Simulation summary

At the SCAN level, RuRh₂ (space group #164) shows a V/N of 14 Å³/atom.

According to HSE03, Fr₂AgGaF₆ (space group #225) has a theoretical minimum direct band gap of 4.560 eV, a Hill shear modulus of 7.45 GPa, a Young's modulus E in the Hill approximation of 21.06 GPa, a stiffness matrix element C11 of 42.94 GPa, a stiffness matrix element C12 of 39.62 GPa and a stiffness matrix element C44 of 17.65 GPa.

According to LDA, AgBO₂ (space group #15) has a theoretical E_gap of 1.7 eV.

When Li2PbGeS4 (I-42m) is measured, the band gap is 2.41 eV (tetragonal). At the DD-r²SCANH level, Li₂PbGeS₄ (space group #121) shows a theoretical E_gap of 3.4 eV.

At the LDA level, Hf2MnRh (space group P4/mmm) (+1.6% uniaxial strain along [110]) (remark: doubtful) shows a mean magnitude of the group velocity on the Fermi surface of 3.763 10⁵ m/s.

At the HSE06 level, Ga₄B₃As₇ (space group #160) shows a theoretical minimum direct band gap of 0.915 eV and a hole conductivity effective mass (directional harmonic mean) of 0.175 m_e.

According to PET-MAD-S 1.6 (machine-learned potential), KGaS₂ (space group #140) has a stiffness matrix element C44 of 17.43 GPa, a Poisson's ratio from the Hill-averaged bulk and shear moduli of 0.223, a longitudinal wave velocity of the polycrystalline aggregate of 4.419 km/s, a vt (polycrystal) of 2.637 km/s and a θD^el of 304.7 K.

According to TM, Ta₂GaC (space group #160) has an enthalpy of formation of -0.6 eV/atom.

According to PBEsol, LaInSe2 (space group R-3m) has a K0 of 38 GPa.

According to DD-RSH-CAM, SnHfO₄ (space group #31) has a theoretical E_gap of 5.4 eV.

Experimentally, GeO2 (amorphous) has an optical gap of 5.6 eV (absorption edge, fused glass). According to HSE06, GeO2 (space group I-4m2) has a theoretical E_gap of 5.7 eV.

According to MS1, BaAgAl₃ (space group #107) (in the BaAgGa₃ lattice) has a density of electronic states g(E) within roughly 0.2 eV on either side of the Fermi level of 0.454 states/eV per atom.

At the r2SCAN level, VRu2Zn (space group P4/mmm) (at 16 GPa) shows a theoretical E_gap of 0.0 eV.

At the HSEsol level, Hf5BN4 (space group I4/m) (at 3 GPa) shows a density of electronic states g(E) within roughly 0.2 eV on either side of the Fermi level of 0.207 states/eV per atom.

At the r2SCAN level, La₂InTe (space group #123) shows a volumetric mass density of 6.165 g/cc, an average nearest-neighbor distance of 3.271 angstrom, an a of 4.627 angstrom, a lattice constant c of 6.546 angstrom and an avg. NN distance at the In site (6 neighbors) of 3.272 angstrom.

According to HSE06, Sn₂SSe (space group #31) has a theoretical E_gap of 1.0 eV.

At the PET-MAD-S 1.6 (machine-learned potential) level, YTlSSe (space group #187) (uniaxial strain ∥ [0001]: -1.2%) shows a V/N of 28 Å³/atom.

At the LDA level, B₄PAsSb₂ (space group #38) shows a theoretical minimum direct band gap of 0.854 eV.

According to HSE06, orthorhombic CsPbBr3 (space group Pnma) (+2.4% uniaxial strain along [100], other dimensions held) has a theoretical minimum direct band gap of 3.874 eV.

In experiments on unstrained CaO (Fm-3m), the volume is 13.92 Å³/atom (300 K, diffraction). At the PET-MAD-S 1.6 (machine-learned potential) level, CaO (space group P63/mmc) (-0.75% biaxial strain in the (0001) plane) shows a V/N of 14 Å³/atom.

According to r2SCAN, Mg₃Zn₃SeTe₅ (space group #156) has a volumetric mass density of 4.542 g/cc, an average nearest-neighbor distance of 2.660 angstrom, an a of 4.377 angstrom, a lattice constant c of 21.73 angstrom and an avg. NN distance at the Mg site (4 neighbors) of 2.738 angstrom.

At the PET-MAD-S 1.6 (machine-learned potential) level, BeZn₃S₂Se₂ (space group #6) shows a K0 of 71 GPa.

According to LDA, CeAu₂Al (space group #225) (in the CeAu₂In lattice) (remark: doubtful) has a mean magnitude of the group velocity on the Fermi surface of 2.096 10⁵ m/s.

At the evGW@r²SCAN level, AgIn2AsS2 (space group I-4m2) (at 2 GPa) shows a theoretical minimum direct band gap of 0.769 eV.